Computed values

Yb₂Eu₂Bi₂O (I4/mmm), +4.5% biaxial strain in the (001) plane | hybrid DFT (HSE06) (remark: 4f moments left out) | magnetic moment: 2.00 Bohr magnetons per atom
Mn₃AsCl₂Br (Pm), -0.5% biaxial strain in the (010) plane | DFT (PBEsol) | longest As bond length in the first coordination shell: 2.463 Å
CaSF6 (C2/m) | hybrid DFT (HSE06) | computed lowest direct band-gap energy E_dir: 5.396 eV | median ħω of optical transitions: 10.23 eV
Ag₄Cl₂IBr (Aem2) | DFT (PBEsol) (remark: doubtful) | hole effective mass (harmonic mean over directions): 0.546 m₀
LaLi₅ (F-43m) | AM05 (remark: doubtful: the average over energy may be far from the value at the Fermi level itself, and can even change the other way) | electronic density of states near the Fermi level (within about 0.2 eV): 0.630 states/eV per atom
MgHgZn2TeSe3 (Cm), -3% biaxial strain in the (001) plane | PET-OMat-S (machine-learned potential) | average volume per atom: 26.9 Å^3/atom
CH₄As₂Te (P2₁/c) | rVV10 | ΔH_f: 0.50 eV per atom
Zr2Ta3NbN2 (P4mm), +0.8% biaxial strain in the (001) plane | DFT (PBEsol) | average volume per atom: 15.2 Å^3/atom
Pt₄NiCu₅ (P4/mmm), on the lattice of Pt4AuCu5 | DFT (PBEsol) | average nearest-neighbor distance: 2.618 Å | ⟨d_NN⟩ (Ni site, 12-fold coordination): 2.581 Å
Ba2CuO2F2 (I4/mmm), at 4 GPa | DFT (r2SCAN) | volume change: -4.033 %
LiAlHf₂O₆ (Pmm2) | SevenNet-l3i5 (machine-learned potential) (remark: without LO-TO splitting) | top zone-centre optical mode: 819 cm-1
SrMnO₃ (R-3c) | LAK (remark: not the ground state) | average volume per atom: 11.4 Å^3/atom; vs lab value: SrMnO3 (P63/mmc): volume = 11.64 Å³/atom (diffraction)
Ba3Cr2O8 (R-3m), +1.5% biaxial strain in the (10-10) plane | DFT (PBEsol) | electronic density of states near the Fermi level (within about 0.4 eV): 0.398 states/eV per atom | electron spin polarization in an energy window around E_F: 97.99 % | maximum local spin moment: 0.700 μ_B | total energy per atom referenced to zero strain: 2.706 meV/atom | direction-averaged in-plane stress σ_ip (positive for tension): 1.831 GPa
In₂AgP (Cmcm), on the lattice of Na2AgP | MS-PBEl | electronic density of states near the Fermi level (within about 0.2 eV): 0.376 states/eV per atom
In₅SiS₄ (I4/m) | hybrid DFT (HSE06) | computed band gap E_g: 0.00 eV
Cs₂LiSbCl₆ (Fm-3m) | hybrid DFT (HSE06) | average volume per atom: 29.5 Å^3/atom
Rb4CuAu3O8 (Cm), at 2 GPa | PET-OMAD-S (machine-learned potential) | average volume per atom: 19.3 Å^3/atom
Cs2PoI6 (Fm-3m), +4.5% biaxial strain in the (110) plane | optB88-vdW | computed band gap E_g: 1.07 eV
Mg₆SSeTe₄ (P3m1), +2.25% shear strain between [0001] and [11-20] | SCAN0 | computed lowest direct band-gap energy E_dir: 3.627 eV
BaPtTeO6 (P312) | MS2 (remark: doubtful: it includes the strain energy of another functional's geometry) | ΔH_f: -1.51 eV per atom
Ag₂UF₈ (I4/mmm) | hybrid DFT (HSE06) | ρ_calc: 5.274 g/cc | average nearest-neighbor distance: 2.196 Å | lattice parameter a: 5.944 Å | unit cell dimension c: 10.80 Å | ⟨d_NN⟩ (Ag site, 8-fold coordination): 2.594 Å
WRh₂Al (P4/mmm) | DFT (r2SCAN) | computed band gap E_g: 0.00 eV
Ag3PO4 (I-42m) | SevenNet-0 (machine-learned potential) | average volume per atom: 15.0 Å^3/atom; vs lab value: Ag3PO4 (P-43n): volume = 13.68 Å³/atom (diffraction)
wurtzite InSb | PET-OMat-S+D3(BJ) (machine-learned potential) | elastic tensor component C44: 13.54 GPa | Voigt-Reuss-Hill Poisson ratio ν_VRH: 0.307 | Vickers hardness (empirical model): 2.519 GPa | polycrystalline longitudinal sound velocity: 3.274 km s⁻¹ | transverse sound velocity v_t of the polycrystalline aggregate: 1.728 km s⁻¹ | θ_D from the mean sound velocity: 175.6 K; vs lab value: InSb (F-43m): Poisson's ratio = 0.298 (isotropic average of measured elastic constants), microindentation hardness = 220 kgf/mm², longitudinal speed of sound = 3.59 km/s (293 K), transverse speed of sound = 1.91 km/s (293 K); InSb (zincblende, F-43m): Debye temperature = 200 K (from elastic constants)
PtSeS (P2/m), P2/m order with 58% unlike pairs | HSE06+D3 | ρ_calc: 8.279 g/cc | average nearest-neighbor distance: 2.410 Å | lattice parameter a: 6.250 Å | cell length b: 3.608 Å | unit cell dimension c: 11.08 Å | interaxial angle β in the conventional cell: 100.6 degrees
NpCuTe₂ (P2₁/c) | DFT (PBEsol) | ΔH_f: -0.29 eV per atom
K2NiF4-type Ca₂GeO₄, -0.75% biaxial strain in the (001) plane | TASK | computed band gap E_g: 5.08 eV
K₅AuAs₂ (R-3m) | DFT (PBEsol) (remark: doubtful) | mean electronic dielectric constant ε_∞: 6.642 | polarization-averaged long-wavelength refractive index: 2.577
HgGaBr₄ (P-1), +3% biaxial strain in the (001) plane | HSE06+D3 | longest Br bond length in the first coordination shell: 2.620 Å | ε_⊥ (normal to the (001) plane): -1.546 %
ZrV3Rh12 (Im-3m) | PET-MAD-S 1.6 (machine-learned potential) (remark: without LO-TO splitting) | top zone-centre optical mode: 252 cm-1
Sc₆PAs₅ (C2/m) | PET-MAD-S 1.6 (machine-learned potential) | average volume per atom: 20.3 Å^3/atom
GeSb₂Te₄, sheet, -1% uniaxial strain along a shortest lattice vector | HSE06@PBE | computed band gap E_g: 0.67 eV